Computed values

LDA run on In4Se3S (Pmm2), Sn substituting for In (site 4 of 4), 1 in 16 (remark: doubtful: the moment doesn't fit the electron count, so bands are partly filled on this k-mesh) finished: theoretical energy of the lowest unoccupied state relative to the highest occupied state = 0.000 eV
PBEsol run on Al₂GaIn₃P₆ (Pm, monoclinic), V_P× (site 2 of 6), 24-atom cell finished: theoretical energy of the lowest unoccupied state relative to the highest occupied state = 0.000 eV
HSE06 run on Hg₅Cd₂Te₇ (I4̄m2, tetragonal), Tl_Hg (site 1 of 3), 1 in 10 finished: theoretical energy of the lowest unoccupied state relative to the highest occupied state = 0.000 eV
AM05 run on MnLiCs₂H₆ (P3̄, trigonal), Mnᵢ×, 30-atom cell finished: theoretical energy of the lowest unoccupied state relative to the highest occupied state = 0.000 eV
DD-RSH-CAM run on lanthanum stannate (Fd3̄m, cubic), Ge_O (next to 2 Sn), 1 in 28 finished: theoretical energy of the lowest unoccupied state relative to the highest occupied state = 2.441 eV
HSE06 run on Ba4AgAuO6 (Cmcm), P substituting for O (site 3 of 3), 1 in 12 finished: theoretical energy of the lowest unoccupied state relative to the highest occupied state = 0.000 eV
AM05 run on NiBa₃O₄ (R3̄c, rhombohedral), S_O (next to 6 Ba), 1 in 16 finished: theoretical energy of the lowest unoccupied state relative to the highest occupied state = 0.301 eV
PBEsol run on orthorhombic copper zinc silicon sulfide, W_Si, 1 in 4 finished: theoretical energy of the lowest unoccupied state relative to the highest occupied state = 0.229 eV
PBEsol run on ZnKSb (P6̄m2, hexagonal), Al_Zn, 1 in 8 (remark: doubtful: the moment doesn't fit the electron count, so bands are partly filled on this k-mesh) finished: theoretical energy of the lowest unoccupied state relative to the highest occupied state = 0.000 eV
HSE06 run on dicalcium plumbide (Pnma, orthorhombic), Cuᵢ×, 24-atom cell finished: theoretical energy of the lowest unoccupied state relative to the highest occupied state = 0.000 eV
ωB97X run on Cu₂AgPS₄ (Pmn2₁, orthorhombic), Co_P, 1 in 4 finished: theoretical energy of the lowest unoccupied state relative to the highest occupied state = 4.963 eV
HSE06 run on Mo₃Ni₂O₈ (P6₃mc, hexagonal) finished: theoretical energy of the lowest unoccupied state relative to the highest occupied state = 2.756 eV, largest single-site spin moment (m_max) = 1.744 μ_B; vs measured: ordered moment = 1.47 μB (hexagonal, polar honeycomb M2Mo3O8 type, single crystal, for Ni, 2 K, single-crystal neutron diffraction)